DFT results

Calculations on Sr₃LaMn₂W₂O₁₂ in P1 with r²SCAN+U and HSE06 yield a static dielectric constant ε_0 of 26.1. With DFT (r2SCAN), we obtain for NbCoSn half-Heusler a static dielectric constant ε_0 of 34.2. With r²SCAN and HSE06, we obtain for Ba2CuF6 in I4/mmm a static dielectric constant ε_0 of 14.4. Calculations on graftonite Fe3(PO4)2 in P21/c with r²SCAN+U and HSE06 yield a static dielectric constant ε_0 of 10.5. With DFT (r2SCAN), we obtain for Na₃POS₃ in Cmc2₁ a static dielectric constant ε_0 of 7.8. Experimentally, SrSiO3 (C2/c) has a static permittivity of 7 (approximate value). Calculations on pseudowollastonite-type SrSiO₃ with DFT (r2SCAN) yield a static dielectric constant ε_0 of 7.2. Calculations on Pt₂SnS₆ in C2/m with r²SCAN and r²SCAN+rVV10 yield a static dielectric constant ε_0 of 12.4. Calculations on Ca4RhO6 in R-3c with PBEsol+U yield a static dielectric constant ε_0 of 19.6. Calculations on CuNi₂TeO₆ in P1 with r²SCAN+U and HSE06 yield a static dielectric constant ε_0 of 10.6. With r²SCAN+U and HSE06, we obtain for trirutile Ta₂VO₆ a static dielectric constant ε_0 of 27.6. Calculations on La₂FeGeO₆ in P1̄ with r²SCAN+U and HSE06 yield a static dielectric constant ε_0 of 26.3. With r²SCAN+U and HSE06, we obtain for In₂AlCrO₆ in R3 a static dielectric constant ε_0 of 12.5. With DFT (r2SCAN), we obtain for BaPdF5 in P-1 a static dielectric constant ε_0 of 8.6. With r²SCAN+U and HSE06, we obtain for ErCrTeO6 in P-31c a static dielectric constant ε_0 of 11.7. Calculations on SrLaAl₃O₇ in Cmm2 with DFT (r2SCAN) yield a static dielectric constant ε_0 of 10.2. With DFT (r2SCAN), we obtain for TaSeO₅ in P1 a static dielectric constant ε_0 of 14.4. Experimentally, MnO2 (P42/mnm) has a static permittivity of 12.8 (pyrolusite). With r²SCAN+U and HSE06, we obtain for rutile MnO₂ a static dielectric constant ε_0 of 21.9. Calculations on Ba₂OBr₂ in Ibam with r²SCAN and r²SCAN+rVV10 yield a static dielectric constant ε_0 of 8.6. Calculations on Na₅Nd₄Si₄O₁₆F in I4̄ with DFT (r2SCAN) yield a static dielectric constant ε_0 of 12.3. With r²SCAN+U and HSE06, we obtain for Mn₂(AsO₄)(OH) in Pnnm a static dielectric constant ε_0 of 7.2. With DFT (r2SCAN), we obtain for SrNbAsO₆ in P312 a static dielectric constant ε_0 of 19.1. Calculations on CaMnP₂O₇ in P1̄ with r²SCAN+U and HSE06 yield a static dielectric constant ε_0 of 8.6. With DFT (r2SCAN), we obtain for Sr₃GeO₅ in P4/ncc a static dielectric constant ε_0 of 13.0. With r²SCAN and r²SCAN+rVV10, we obtain for Ca[B(OH)₄]₂ in P1̄ a static dielectric constant ε_0 of 6.4. With DFT (r2SCAN), we obtain for Ca3Ta2O8 in Cmce a static dielectric constant ε_0 of 7.9. In the lab, LaTiO3 (Pnma) shows a static permittivity of 20 (in the basal plane, dielectric spectroscopy). With PBEsol+U, we obtain for orthorhombic LaTiO₃ a static dielectric constant ε_0 of 23.7. With DFT (r2SCAN), we obtain for CaSc2TiO6 in R3 a static dielectric constant ε_0 of 21.0. Calculations on SrYCuTe₃ in Cmcm with r²SCAN and r²SCAN+rVV10 yield a static dielectric constant ε_0 of 16.3. With DFT (r2SCAN), we obtain for LiDyO2 in P21/c a static dielectric constant ε_0 of 12.0. Calculations on suolunite (Ca₂Si₂O₅(OH)₂·H₂O) in Fdd2 with DFT (r2SCAN) yield a static dielectric constant ε_0 of 7.5. With r²SCAN+U and HSE06, we obtain for Co3B7O13Cl in R3c a static dielectric constant ε_0 of 7.8. With DFT (r2SCAN), we obtain for LaCuO₂ in P6₃/mmc a static dielectric constant ε_0 of 12.2.